DFT results

compound & space group & theory & remark & net magnetization [μB/atom] & observed \\
\hline
L12 Pt$_{3}$Sc & - & HSE06+D3 & - & 0.07 & - \\
L12 FePt3 & Pm-3m & r2SCAN+D4 & in its own antiferromagnetic order & 0.00 & FePt3 (disordered fcc, Fm-3m): saturation moment per atom 1 μB (disordered by cold working, low temperature) \\
IrZr & #221 & BLYP & - & 0.00 & - \\
Ni$_{2}$P & #189 & optB86b-vdW & - & 0.00 & - \\
B2 CoZr & #221 & LAK & - & 0.47 & - \\
full-Heusler Co$_{2}$GaV & - & PBE+D3 & - & 0.50 & saturation moment per atom 0.487 μB (at 4.2 or 5 K) \\
B20 FeSi & - & rVV10 & - & 0.00 & FeSi (phase not stated): saturation moment per atom 0.1 μB (5 K, disordered alloy, per Fe atom, magnetisation measurements) \\
AlSc$_{2}$ & #194 & revPBE+D3 & - & 0.00 & - \\
C15 TaV$_{2}$ & - & rev-vdW-DF2 & - & 0.00 & - \\
Co$_{3}$Nb & #186 & rVV10 & - & 0.51 & Co3Nb (C15, Fd-3m): saturation moment per atom 0.128 μB \\
GdRh & #221 & r2SCAN meta-GGA & - & 3.48 & GdRh (phase not stated): saturation moment per atom 3.3 μB (4.2 K) \\
cubic Laves phase HfMo$_{2}$ & - & vdW-DF-cx & - & 0.00 & - \\
monoclinic NaNiO$_{2}$ & - & HSEsol & - & 0.25 & - \\
V & Im-3m & DFT (PBEsol) & - & 0.00 & - \\
KS$_{4}$SiYb & #4 & r2SCANh & in its own antiferromagnetic order & 0.00 & - \\
B2 IrSc & #221 & revTPSS & - & 0.00 & - \\
KFeO2 & Pbca & AM05 & in its own antiferromagnetic order & 0.00 & - \\
Al$_{2}$CuO$_{4}$ & #227 & DFT (PBEsol) & - & 0.14 & - \\
double hexagonal close-packed La & - & r2SCAN+rVV10 & - & 0.00 & - \\
full-Heusler Ru$_{2}$SiV & - & r2SCAN meta-GGA & in its own antiferromagnetic order & 0.00 & - \\
CeRu2Si2 & I4/mmm & BLYP & - & 0.17 & - \\
CoGa3 & P42/mnm & r2SCANh & - & 0.00 & - \\
ilmenite-type NiO$_{3}$Ti & - & AM05 & in its own antiferromagnetic order & 0.00 & saturation moment per atom 0.446 μB (in a saturating field, 1.5 K, pulsed-field magnetisation) \\
face-centered cubic Pd & - & revPBE+D3 & - & 0.00 & - \\